DFT results

Crystal & Symmetry & Case & Functional & Remark & Result & experiment \\
\hline
In$_{7}$P$_{6}$Sb & Cm & Pb substitutional on In (site 5 of 7), 1-in-21 replacement & r2SCAN & doubtful & net spin moment of the cell 0.250 μB; largest spin moment on one atom 0.049 μB & - \\
HfTl$_{2}$Se$_{3}$ & P2$_{1}$/m & 2D sheet, 2-layer slab & rVV10 & doubtful & mean electron mass 0.53 electron masses & - \\
Mn$_{12}$La & I4/mmm & neutral Mn vacancy (10-fold site), 26-atom supercell & r2SCAN & doubtful & density of states within about 0.4 eV of the Fermi level 0.872 states/eV per atom; spin polarisation near the Fermi level -7.97 %; net spin moment of the cell 7.938 μB; largest spin moment on one atom 2.910 μB & - \\
HgCd$_{2}$SeTe$_{2}$ & Cmc2$_{1}$ & - & TM & - & hole mass (harmonic mean over directions) 0.155 m_e & - \\
La$_{2}$LiO$_{3}$H(010) slab & Immm & slab thickness = 9.3 Å & HSE06 & - & electron affinity 1.33 eV & - \\
PuB$_{2}$C & R$\bar{3}$m & - & HSE06 & - & density of states within about 0.4 eV of the Fermi level 0.283 states/eV per atom; spin polarisation near the Fermi level 41.84 %; largest spin moment on one atom 4.476 μB & - \\
InAsS$_{3}$ & - & Ti substitutional on As in a sheet, 1-in-4 replacement & HSE06 & - & computed gap between filled and empty levels 1.695 eV; net spin moment of the cell 1 μB; largest spin moment on one atom 0.830 μB & - \\
InZn$_{2}$AgSr(100) slab & Imm2 & slab thickness = 8.7 Å & HSE06 & doubtful: it includes the strain energy of another functional's geometry & surface energy 0.73 J/m² & - \\
NiPt$_{4}$RuGe$_{4}$ & Amm2 & neutral C interstitial, 30-atom cell, μ$_{i}$ = μ$_{i}$(pure element) & SevenNet-0 (machine-learned potential) & - & defect formation energy 1.57 eV & - \\
Cu2CdSiS4 & Pmn21 & Bi substituting for Cu, 25% Bi & vdW-DF-cx & - & computed widest gap near the Fermi level 0.227 eV; computed gap between filled and empty levels 0.227 eV & undoped Cu2CdSiS4 (Pmn21): band gap 2.52 eV (powder, UV/Vis/NIR diffuse reflectance) \\
ordered PbSe$_{0.5}$Te$_{0.5}$(110) slab & P2/m & slab thickness = 3.8 Å & EV93 & - & ionization potential 3.76 eV & - \\
NdP & Fm-3m & La substituting for Nd, 1 in 16 & r2SCAN & - & computed gap between filled and empty levels 0.039 eV & - \\
Fe$_{2}$CaSi$_{2}$ & I4/mmm & neutral Si vacancy, 25-atom cell, μ$_{i}$ = μ$_{i}$(pure element) & r2SCAN & - & defect formation energy 2.28 eV & - \\
HgCd$_{5}$O$_{6}$ & C2/m & - & PBEsol & doubtful: the average over energy may be far from the value at the Fermi level itself, and can even change the other way & density of states within about 0.4 eV of the Fermi level 0.291 states/eV per atom & - \\
NiB$_{2}$SiO$_{6}$ & R$\bar{3}$ & - & PBEsol & - & computed widest gap near the Fermi level 1.573 eV; computed gap between filled and empty levels 1.573 eV & - \\
Li3PS4 & Pmn21 & Sb substituting for S (site 1 of 3), 1 in 16 & PBEsol+D3(BJ) & - & net spin moment of the cell 1 μB; largest spin moment on one atom 0.287 μB & - \\